1. C₂GeSi₂Sn (Cm), (010) surface plane, 6.9 Å slab: optB86b-vdW ionization potential 4.88 eV
2. rocksalt magnesium telluride, (001) surface plane, 14.9 Å slab: DFT (PBE) calculated smallest direct gap 0.876 eV [experiment: bulk MgTe (zincblende, F-43m): band gap = 3.4 eV (direct, low temperature)]
3. GdNi₅ (P6/mmm): DFT (PBEsol) volume 13.1 Å³ per atom [experiment: volume = 13.79 Å³/atom (diffraction)]
4. NbO₂ (niobium dioxide) (P6₃/mmc), 2D sheet, 4 monolayers: PBE+D3(BJ) mean distance to the nearest neighbour 2.076 Å, height between the outermost atoms 16.70 Å, mean spacing of the layers 4.780 Å
5. Al₂Cu (P2/m), (001) surface plane, 19.6 Å slab: DFT (PBEsol) density of states within about 0.2 eV of the Fermi level 0.335 states/eV per atom
6. ordered Si₀.₅Ge₀.₅ (Pmma), (100) surface plane, 4.0 Å slab, dangling bonds saturated with H: HSE06@PBE calculated band gap 2.84 eV [experiment: Si0.5Ge0.5 (alloy, amorphous): optical gap = 1.45 eV (film, hydrogenated a-Si,Ge:H, about 50 at.% Ge, glow discharge, Tauc plot)]
7. ordered Hf₀.₅Zr₀.₅C (R3̄m), (112̄0) surface plane, 8.2 Å slab: DFT (PBEsol) mean distance to the nearest neighbour 2.239 Å, distance between the film's outermost nuclei 6.445 Å, shortest distance between two atoms 2.174 Å
8. B₂NbTi (Amm2), Mo_Nb defect, 1/7 substitution: DFT (PBEsol) (remark: doubtful: it relaxed to a cell whose proportions differ from the given one's by over 8%) substitution energy -0.02 eV
9. AlGaSr (P6̄m2): DFT (PBEsol) volume 26.2 Å³ per atom
10. Se₄SnV (P2/m): DFT (LDA) density of states within about 0.2 eV of the Fermi level 0.643 states/eV per atom, spin polarisation near the Fermi level 52.47 %, largest spin moment on one atom 0.854 μB
11. ordered Be₅Hf₀.₅Zr₀.₅ (P6/mmm), Hf_Be⁰ defect (site 2 of 3), 36-atom supercell: DFT (r2SCAN) mean outward shift of the defect site's first shell of neighbours 0.193 Å, largest shift of a host atom 0.196 Å
12. P₂Pd₂Sr (I4/mmm), (100) surface plane, 4.2 Å slab: DFT (r2SCAN) work function 3.48 eV
13. zincblende zinc sulfide: RPBE volume 20.9 Å³ per atom [experiment: volume = 19.78 Å³/atom (diffraction)]
14. Hf₂Se₅Te₃Zr₂ (Pm), 2D sheet, 1-layer: optB88-vdW (remark: doubtful) work function 5.06 eV
15. In5N2P3 (Imm2), (100) surface, 5.8 Å film: DFT (PBE) (remark: doubtful: it includes the strain energy of another functional's geometry) surface energy 0.68 J/m²
16. hcp iron (P6₃/mmc), (0001) surface plane, 15.4 Å slab: DFT (PBEsol) (remark: doubtful) work function 5.29 eV [experiment: Fe (α, Im-3m): work function = 4.5 eV (thermionic)]
17. FeSb₂ (iron diantimonide) (Pnnm): DFT (LDA) calculated band gap 0.00 eV [experiment: band gap = 0.03 eV (marcasite, electrical transport)]
18. fluorite-type iron disilicide: RPBE (remark: doubtful) net moment 0.11 μB per atom
19. LaBi (lanthanum bismuthide), (001)-oriented slab, roughly 10 angstroms thick: PW91 (remark: doubtful) density of states within about 0.2 eV of the Fermi level 0.097 states/eV per atom
20. Bi₂Ca₂OSr₂ (Imm2), (100) surface plane, 9.6 Å slab: hybrid DFT (HSE06) ionization potential 3.16 eV
21. TlCl (thallium chloride) (Fm3̄m): DFT (PBE) lattice constant a 6.528 Å [experiment: TlCl (Fm-3m): a = 6.3 Å (film)]
22. InAl2NP2 (P3m1), (11-20) surface, 3.7 Å film: DFT (LDA) (remark: doubtful: it includes the strain energy of another functional's geometry) surface energy 0.47 J/m²
23. ScInGaN3 (Imm2), neutral Ga vacancy, under -2.4% of biaxial strain in the (001) plane ({001} on the underlying tetragonal axes), 30-atom cell, from the pure elements: DFT (LDA) (remark: doubtful: it includes the strain energy of another functional's geometry) defect formation energy 7.62 eV
24. Ag₂Li₃ (P4/mmm), (110) surface plane, 8.9 Å slab: PBE+D4 work function 3.40 eV
25. BiSbSnTe₄ (R3m): DFT (LDA) volume 31.8 Å³ per atom
26. Fe₅Mn (P2/m): DFT (PBEsol) lattice constant a 2.401 Å, lattice constant b 3.943 Å, lattice constant c 6.831 Å, density 8.582 g/cm³, mean distance to the nearest neighbour 2.398 Å, β of the conventional cell 90.03 °
27. InSn₃ (Pm3̄m), V_Sn⁰ defect, in the indium-rich limit, using a cell of 32 atoms: PET-OMAD-S (machine-learned potential) defect formation energy 0.48 eV
28. FeNi₂Pt₂ (R3̄m): EAM (force field) elastic constant C44 53.13 GPa, Poisson's ratio (Hill average) 0.357, longitudinal speed of sound in a polycrystal 4.067 km/s, transverse speed of sound in a polycrystal 1.916 km/s, elastic Debye temperature 274.7 K
29. ordered W₀.₅Mo₀.₅ (C2/m), (100) surface plane, 13.3 Å slab: vdW-DF-cx (remark: doubtful: it includes the strain energy of another functional's geometry) surface energy 3.61 J/m²
30. C₂HfNb (P4/mmm), (110) surface plane, 9.1 Å slab: DFT (PBE) density of states within about 0.2 eV of the Fermi level 0.239 states/eV per atom
31. GeNi₄O₈Si (F4̄3m): rigid-ion Morse (force field) transverse speed of sound in a polycrystal 4.181 km/s, elastic Debye temperature 647.9 K
32. Bi₂Te₃ (bismuth telluride) (R3̄m), 2D sheet, 1-layer: PBE+D3(BJ) calculated band gap 1.07 eV [experiment: Bi2Te3 (rhombohedral tetradymite, R-3m): band gap = 0.14 eV (film, 10 layers, 300 K, ARPES)]